{"formula": "Sc4Y3N7", "sg": "R-3m", "case": "R-3m site ordering, fraction of unlike pairs = 43%", "xc": "GGA-PBE", "volume [Å³/atom]": 13}
{"formula": "InSc7N8", "sg": "C2/m", "case": "+1% (010) biaxial strain", "xc": "PET-MAD-S 1.6 (machine-learned potential)", "volume [Å³/atom]": 12}
{"formula": "ZrSSe", "sg": "P-3m1", "xc": "PBE+D3(BJ)", "volume [Å³/atom]": 23}
{"formula": "Li2CdPb", "sg": "Fm-3m", "lab value": "volume 18.71 Å³/atom (diffraction)", "xc": "r²SCAN", "volume [Å³/atom]": 20}